Simulation summary

- tetragonal Ir$_2$ZnGa [P4/mmm, tetragonal]: MACE-MPA-0 (machine-learned potential) shear modulus (VRH average) 85.13 GPa, E$_{VRH}$ 227.0 GPa, elastic stiffness constant C$_{11}$ 322.7 GPa, elastic stiffness constant C$_{12}$ 186.8 GPa, elastic stiffness constant C$_{13}$ 183.2 GPa, elastic stiffness constant C$_{33}$ 292.9 GPa
- TeO2 [C2], at 1.5 GPa: hybrid DFT (HSE06) average volume per atom 15.2 Å3/atom; vs measured: TeO2 (P41212) at ambient pressure: volume = 14.70 Å³/atom (diffraction)